First-principles data

formula & symmetry & system & functional & remark & result & measured \\
\hline
Sn2Pt2S7Se & Cm & -3% uniaxial strain along [010] & PBE & - & average volume per atom 23.0 Å^3/atom & - \\
FeNiO2 & No. 123 & -0.75% equibiaxial strain in (001) & r2SCAN+rVV10 & - & net spin moment 1.50 Bohr magnetons per atom & - \\
anti-Ruddlesden-Popper Ca4P2O & - & +2.25% equibiaxial strain in (110) & LDA & doubtful & mean electronic dielectric constant ε∞ 8.030; directionally averaged long-wavelength refractive index 2.834 & - \\
ordered Ta0.8Nb0.2C & No. 166 & +1% equibiaxial strain in (0001) & LDA & - & near-Fermi-level density of states (DOS, window half-width ≈ 0.2 eV) 0.349 states/eV per atom; E(ε) − E(0) 4.207 meV atom⁻¹; mean biaxial stress (tension positive) 6.304 GPa & - \\
NiCu8Pt3 & No. 119 & - & r2SCAN & doubtful: it includes the strain energy of another functional's geometry & ΔEf -0.11 eV atom⁻¹ & - \\
LiBeAs & No. 194 & - & PBE & - & ΔEf -0.45 eV atom⁻¹ & - \\
NaYZr2O6 & No. 38 & - & SevenNet-0 (machine-learned potential) & - & ΔEf -3.06 eV atom⁻¹ & - \\
Sr3HfTi2O9 & No. 123 & +4.5% shear deformation between [100] and [001] & MACE-MPA-0 (machine-learned potential) & - & τ_shear 4.317 GPa & - \\
TiIrCoAl & No. 99 & - & PBEsol & - & lattice parameter along the a axis 3.005 Å; lattice constant c 5.782 Å; mass density 10.37 g/cm³; average nearest-neighbor distance 2.537 Å & - \\
AgCrSeTe & No. 160 & - & CHGNet 0.3.0 (machine-learned potential) & - & average volume per atom 27.7 Å^3/atom & - \\
Ni8GeSi7 & Cm & - & MACE-MPA-0 (machine-learned potential) & - & average volume per atom 12.3 Å^3/atom & - \\
ordered In0.6Ga0.4P0.6As0.4 & No. 44 & (001) biaxial strain, ε∥ = +1%, ε⊥ = 0 & PBEsol & - & E(ε) − E(0) 2.074 meV atom⁻¹; mean biaxial stress (tension positive) 1.426 GPa & - \\
MgCoTi2O6 & No. 146 & uniaxial strain ε = +3.6% along [1-100] & rigid-ion Morse (force field) & - & average volume per atom 10.8 Å^3/atom & - \\
In2Ge2O5 & No. 164 & - & rev-vdW-DF2 & - & average volume per atom 13.6 Å^3/atom & - \\
Ag4CuAl5 & No. 187 & uniaxial strain ε = -1.5% along [0001] & PBEsol & - & near-Fermi-level density of states (DOS, window half-width ≈ 0.2 eV) 0.266 states/eV per atom; longitudinal stress in uniaxial tension (+) or compression (−) -2.592 GPa & - \\
MgCdTe2 & P3m1 & -0.75% biaxial strain in the (0001) plane & PBE+SOC & - & directionally averaged hole effective mass (harmonic mean) 0.253 m_e & - \\
InGaTe2 & - & sheet & PBEsol+D3 & doubtful & electron affinity 3.79 eV & - \\
YAuAs2 & P4/nmm & - & PBE & - & ΔEf -0.75 eV atom⁻¹ & - \\
ordered Ta0.5Nb0.5C & No. 164 & - & MACE-MPA-0 (machine-learned potential) & - & average volume per atom 11.3 Å^3/atom & - \\
TbIrSi2 & No. 71 & uniaxial strain ε = -1% along [100] & PBE & - & lattice parameter along the a axis 4.165 Å; unit-cell parameter b 8.633 Å; lattice constant c 15.84 Å; mass density 9.498 g/cm³; average nearest-neighbor distance 2.546 Å; minimum first-shell distance around Si 2.372 Å & - \\
MoP & P-6m2 & -2.4% uniaxial strain along [0001], other dimensions held & LDA & without LO-TO splitting & highest-frequency Γ mode without LO–TO splitting 436 1/cm & unstrained MoP (P-6m2): highest zone-centre phonon 409 cm⁻¹ (single crystal, Raman at room temperature) \\
ordered Hf0.25Zr0.5Ti0.25O2 & No. 3 & +1.5% shear deformation between [010] and [001] & PBEsol & doubtful & directionally averaged hole effective mass (harmonic mean) 2.897 m_e & - \\
Cs2LiIrC6N6 & Fm-3m & +1.2% biaxial strain in the (001) plane & LDA & doubtful & directionally averaged hole effective mass (harmonic mean) 1.843 m_e & - \\
Ba3In2O5F2 & No. 139 & - & PET-OMAD-S (machine-learned potential) & - & arithmetic mean of the Voigt and Reuss shear moduli 36.31 GPa; Young's modulus (Voigt–Reuss–Hill average) 96.28 GPa; stiffness matrix element C11 149.8 GPa; stiffness matrix element C12 84.94 GPa; stiffness matrix element C13 60.97 GPa; stiffness matrix element C33 125.4 GPa & - \\
Sr2TiSnO6 & No. 87 & uniaxial strain ε = +1.6% along [001] & HSE06 & doubtful: the step to a band edge, which was taken from another method's bands, may not hold here & calculated minimum vertical band gap 4.659 eV & - \\
bismuth scandium oxide (BiScO3) & No. 167 & - & PBE & - & ΔEf -2.26 eV atom⁻¹ & - \\
ordered In0.75Ga0.25Te & No. 97 & - & MACE-MPA-0 (machine-learned potential) & - & average volume per atom 32.5 Å^3/atom & - \\
RbThCuS3 & No. 63 & - & SevenNet-0 (machine-learned potential) & - & arithmetic mean of the Voigt and Reuss shear moduli 11.95 GPa; Young's modulus (Voigt–Reuss–Hill average) 31.43 GPa; Hill-averaged Poisson ratio 0.315; polycrystalline longitudinal sound velocity 2.992 km/s; transverse sound velocity vt of the polycrystalline aggregate 1.555 km/s; θD from elastic constants 173.3 K & - \\
CuGaW2O8 & No. 3 & - & PBEsol & - & average volume per atom 10.7 Å^3/atom & - \\
K4AgInH8 & No. 65 & - & PBE & - & calculated band gap Eg 0.00 eV & - \\
LiHg3O2 & No. 166 & - & SevenNet-l3i5 (machine-learned potential) & - & wavenumber of the lowest-lying optical phonon at the Brillouin zone centre (negative if imaginary) -321.2 1/cm & - \\
B1 barium monosulfide & - & uniaxial strain ε = +1% along [001] & PW91 & - & calculated band gap Eg 2.17 eV & unstrained BaS (rock salt, Fm-3m): band gap 3.8 eV (indirect) \\